Crystal	Space group	Case	Functional	Calculated band gap [eV]	measured
In5P2As3	I-4m2	(100) surface, 6.4 Å film	DFT-LDA	0.4	In5P2As3 (alloy, F-43m): band gap 0.79 eV (film, 77 K, photoluminescence)